Calculated properties

Task: estimate the HSE result for Fe3Se4 (#227) (remark: not the ground state).
Answer: calculated Eg 0.00 eV
In the lab, Fe3Se4 (C2/m) shows a band gap of 0 eV (metallic, no gap).

Task: estimate the HSE06+D3(BJ) result for NbPt3S8 (#164) (ε_biax = +2.4% in the (0001) plane).
Answer: calculated Eg 0.00 eV

Q: What does HISS give for AgCuAl4 (#12)?
A: The calculated Eg is 0.00 eV.

Task: estimate the evGW0@r2SCAN result for In2ScAl5N8 (#8).
Answer: calculated Eg 3.44 eV

Q: What does GGA-PBEsol give for LaCoC2 (#129) (fixed ScCoC2 cell)?
A: The calculated Eg is 0.00 eV.

Task: estimate the optB88-vdW result for Mg2AlSi2 (#71) (+0.8% axial strain in the [010] direction).
Answer: calculated Eg 0.00 eV

Q: What does HSE06@PBE give for K3SeF (#221) (fixed K3TeF cell)?
A: The calculated Eg is 2.87 eV.

Task: estimate the r2SCAN+SOC result for Pr2O2Se (#164) (fixed Pr2O2S cell).
Answer: calculated Eg 0.00 eV

Q: What does GGA-PBEsol give for CuAgGeS3 (#8) (ε_biax = -1.5% in the (001) plane)?
A: The calculated Eg is 0.00 eV.

Task: estimate the HSE result for Rb2ZrI3Br3 (#166) (at 1 GPa).
Answer: calculated Eg 2.78 eV

Q: What does HSE give for AgBC4P4 (#215)?
A: The calculated Eg is 4.06 eV.

Task: estimate the HSE result for PtCuO2 (#10).
Answer: calculated Eg 1.03 eV

Q: What does HSE06+D3(BJ) give for C4O6 (#14)?
A: The calculated Eg is 4.91 eV.

Q: What does r²SCAN give for Ca2LaNaSe4 (Cmmm)?
A: The calculated Eg is 2.43 eV.

Task: estimate the HSE result for Hf3ZrO8 (#38) (ε_biax = +1% in the (001) plane).
Answer: calculated Eg 5.91 eV

Task: estimate the HSE result for TiAlMo5 (#42).
Answer: calculated Eg 0.00 eV

Q: What does M06-SX give for TiMo3S2Te6 (#156) (at 3 GPa)?
A: The calculated Eg is 0.00 eV.

Q: What does HSE give for BaCuAlF6 (#149) (at 1.5 GPa)?
A: The calculated Eg is 3.48 eV.

Q: What does DFT-LDA give for Cr2PtB2 (Immm) (on the lattice of Cr2NiB2)?
A: The calculated Eg is 0.00 eV.

Task: estimate the optB86b-vdW result for LaIrZn (#189).
Answer: calculated Eg 0.00 eV

Task: estimate the GLLB-SC result for Ge2As2Te5 (#164) (+0.5% axial strain in the [0001] direction).
Answer: calculated Eg 0.58 eV

Task: estimate the HSE06+D3 result for CSe2 (#60).
Answer: calculated Eg 3.11 eV

Q: What does rVV10 give for monoclinic AlNbO4 (#12) (+4.5% shear deformation between [100] and [010])?
A: The calculated Eg is 3.67 eV.

Task: estimate the r²SCAN result for LiGe2As3 (#44).
Answer: calculated Eg 0.00 eV

Q: What does r²SCAN give for ScAl2Ga2N5 (#44) (Imm2-ordered, unlike-pair fraction 40%)?
A: The calculated Eg is 3.04 eV.

Task: estimate the PBEsol+SOC result for CaFePtSi2 (#119).
Answer: calculated Eg 0.00 eV

Q: What does GGA-PBEsol give for BaAgNiAl5 (C2/c)?
A: The calculated Eg is 0.00 eV.

Task: estimate the r²SCAN result for CaPt2GaPb (P4/nmm) (-1.6% biaxial strain in the (001) plane).
Answer: calculated Eg 0.00 eV

Task: estimate the HSE result for La2Ni4GaSi3 (P-4m2).
Answer: calculated Eg 0.00 eV

Task: estimate the r²SCAN result for Mo3S2Te4 (#156) (at 4.5 GPa).
Answer: calculated Eg 0.00 eV

Task: estimate the HSE result for In3AlSb4 (#123).
Answer: calculated Eg 0.00 eV

Task: estimate the HSE06+D3(BJ) result for C20H12N4S4 (#15) (at 1 GPa).
Answer: calculated Eg 1.82 eV